Calculated properties

Compound & Symmetry & System & experiment & Functional & Result \\
\hline
rock-salt NaF & Fm-3m & -3% uniaxial strain along [110] & unstrained NaF (Fm-3m): volume = 12.49 Å³/atom (341 K, diffraction) & r2SCAN+D4 & volume 11.7 Å³ per atom \\
HgBeS$_2$ & P3m1 & - & - & PBEsol & elastic constant C13 50.15 GPa; elastic constant C33 182.9 GPa; elastic constant C44 28.54 GPa; Poisson's ratio (Hill average) 0.316; longitudinal speed of sound in a polycrystal 4.291 km/s; transverse speed of sound in a polycrystal 2.227 km/s \\
AlB$_2$P$_3$ & I$\bar{4}$m2 & - & - & PBEsol & bulk modulus 132 GPa \\
BaLiSb & P6$_3$/mmc & - & - & HSE06@PBE & calculated smallest direct gap 1.372 eV \\